DFT results

At the revTPSS level, monoclinic LaCN₂Cl in P2₁/m ((001) in-plane biaxial strain of -2.4%) shows a mean atomic volume of 15.5 Å3/atom. Measurements on unstrained LaCN2Cl (P21/m) find a volume of 15.92 Å³/atom (diffraction).
At the DFT-LDA level, HfZr2N in Immm (+1.5% biaxial strain in the (001) plane) shows a DOS near E_F (about ±0.2 eV) of 0.594 states/eV per atom and a mean carrier speed at the Fermi energy of 3.553 10⁵ m/s.
At the HISS level, tetragonal CS₂ (carbon bisulfide) in P4₂/mnm (pressure: 1.5 GPa) shows a conduction-band effective mass of 0.80 m_0.
At the r²SCAN level, rhombohedral Sc₂SiSe in R3̄m (uniaxially strained by +3% along [112̄0], zero transverse strain) shows an average nearest-neighbor distance ⟨d_NN⟩ of 2.724 Å, a shortest Sc nearest-neighbour distance of 2.699 Å and a d_max from Sc to its first coordination shell of 2.851 Å.
According to r²SCAN, rhombohedral CdAl₄Sb₄Se in R3m has a ΔH_f of -0.37 eV/atom.
At the GGA-PBEsol level, CsKGe2As2 in P3m1 shows a lowest optical-branch frequency at the BZ center (negative for an imaginary mode) of 43.20 cm⁻¹.
According to r2SCAN+D3(BJ), tetragonal CTe₂ (carbon ditelluride) in P4₂/mnm (pressure: 0.5 GPa) has a bulk elastic modulus of 9 GPa.
According to r²SCAN, orthorhombic Ti₂NbNi₃Cu₃Al₃ in Imm2 has a d_max from Ti to its first coordination shell of 2.570 Å.